Simulation summary

[SevenNet-0 (machine-learned potential)] YScO4 in Cm, -1% biaxial strain in the (001) plane: atomic volume = 12.0 Å³/atom
[r2SCAN] Ag2GeS3 in Cc: atomic volume = 22.2 Å³/atom; vs measured: Ag2GeS3 (Cmc21): volume 22.06 Å³/atom (diffraction)
[PET-MAD-S 1.6 (machine-learned potential)] monoclinic Ba₂ZnAsBi in P2₁/m, no. 11, -1% biaxial strain in the (010) plane: atomic volume = 35.7 Å³/atom
[HSE06] orthorhombic Y₃Ni₄Ge₄ in Immm, no. 71: atomic volume = 16.6 Å³/atom
[r2SCAN] monoclinic Cr₃Nb₇ in C2/m, no. 12: atomic volume = 16.0 Å³/atom
[r2SCAN] GaAlSb2 in Pmm2: atomic volume = 29.2 Å³/atom
[CHGNet 0.3.0+D3(BJ) (machine-learned potential)] triclinic C₂₂H₁₈O₂ in P1̄, no. 2, at 1 GPa (remark: doubtful: it relaxed to a cell whose proportions differ from the given one's by over 8%): atomic volume = 8.0 Å³/atom; vs measured: C22H18O2 (P-1) at ambient pressure: volume 9.35 Å³/atom (100 K, diffraction)
[PBEsol] Nb3Zn2 in I4/mmm: atomic volume = 16.3 Å³/atom